First-principles data

hexagonal SrPbSn (space group P6$_{3}$/mmc); MACE-MPA-0 (machine-learned potential); lowest zone-center optical phonon frequency (negative if imaginary) 25.53 cm^-1
cubic ZnSO$_{4}$ (space group F$\bar{4}$3m); DFT-PBE; cell volume per atom 20.3 A^3/atom [experiment: ZnSO4 (Pnma): volume 11.55 Å³/atom (diffraction)]
tetragonal KNa$_{2}$SbI$_{6}$ (space group P4/m); DFT-PBEsol (remark: doubtful: the gap is so narrow that the bands may be inverted); CBM effective mass 0.11 mₑ
tetragonal KMnP (space group P4/nmm), at p = 4 GPa; PET-OMat-S (machine-learned potential) (remark: not the ground state; doubtful: it relaxed to a cell whose proportions differ from the given one's by over 8%); cell volume per atom 20.6 A^3/atom [experiment: KMnP (P4/nmm) at ambient pressure: volume 22.77 Å³/atom (diffraction)]
rhombohedral Al$_{2}$B$_{3}$N$_{5}$ (space group R3m), -1.5% uniaxial strain parallel to [0001]; LAK; calculated lowest direct band-gap energy E$_{dir}$ 4.781 eV
rhombohedral Ta$_{3}$CP$_{2}$ (space group R32); DFT-PBEsol; elastic stiffness c33 444.7 GPa; elastic stiffness c44 151.5 GPa
alpha-GeTe (space group R3m), -2% biaxial strain in the (0001) plane; DFT-PBE; cell volume per atom 28.2 A^3/atom [experiment: unstrained GeTe (Fm-3m): volume 27.27 Å³/atom (diffraction)]
tetragonal Hf$_{2}$ZrC$_{3}$ (space group I4/mmm); rSCAN (remark: doubtful: it includes the strain energy of another functional's geometry); enthalpy of formation -1.14 eV/atom
orthorhombic BiSbTe$_{3}$ (space group Immm); DFT-PBE; cell volume per atom 33.4 A^3/atom
monoclinic NaYZr$_{2}$O$_{6}$ (space group Cm), lattice fixed to that of NaLaZr$_{2}$O$_{6}$; DFT-PBE; mean distance to the closest neighbouring atom 2.099 Å; ⟨d$_{NN}$⟩ (Y site, 5-fold coordination) 2.343 Å
orthorhombic LiAuCu (space group Imma); DFT-PBE; cell volume per atom 16.6 A^3/atom
trigonal Cd$_{4}$Zn$_{2}$S$_{5}$Te (space group P3m1); PBE0+D4; calculated lowest direct band-gap energy E$_{dir}$ 1.769 eV